Computed values

## GeSi2N4 (Pm, #6), -0.8% strain applied along the [001] axis
HSE06@PBE results
calculated VBM–CBM gap: 5.25 eV

## Sr2SnS4 (Ama2, #40), +2% strain applied along the [100] axis
r2SCAN results
cell volume per atom: 27.5 Å³/atom
experimental value: unstrained Sr2SnS4 (Ama2): volume 26.61 Å³/atom (diffraction)

## Ba2LiOsO6 (Fm-3m), +1.5% biaxial strain in the (111) plane
PET-OMat-S (machine-learned potential) results
elastic strain energy: 3.152 meV per atom
⟨σ∥⟩ (tension positive): 2.426 GPa

## CdHgZnS3 (Cm)
HSE06@PBE results
calculated Eg^dir: 1.632 eV

## VMoN2 (P3m1), -1% biaxial strain in the (0001) plane
PBEsol results
near-Fermi-level density of states (DOS, window half-width ≈ 0.2 eV): 0.390 states/eV per atom
elastic strain energy: 4.387 meV per atom
⟨σ∥⟩ (tension positive): -7.610 GPa

## SiGe (Pmma, #51), -1% equibiaxial strain in (100)
LDA results
calculated VBM–CBM gap: 0.31 eV
experimental value: Si0.5Ge0.5 (alloy, amorphous): optical gap 1.43 eV (film, hydrogenated a-Si,Ge:H, about 50 at.% Ge, magnetron sputtered, Tauc plot)

## YGaAlN3 (I4mm, #107)
SevenNet-0+D3(BJ) (machine-learned potential) results
cell volume per atom: 11.2 Å³/atom

## Hf3W3CN5 (P3m1, #156)
revTPSS results
near-Fermi-level density of states (DOS, window half-width ≈ 0.4 eV): 0.420 states/eV per atom